DFT results

Gd2W3O12 (Pba2) by r2SCAN meta-GGA → shortest W–O distance 1.76 angstrom, shortest Gd–O distance 2.26 angstrom
Tl2Zr3OF12 (R-3m) by r2SCAN meta-GGA → cell volume per atom 14.3 Å³ per atom [measured: volume = 14.28 Å³/atom (293 K, diffraction)]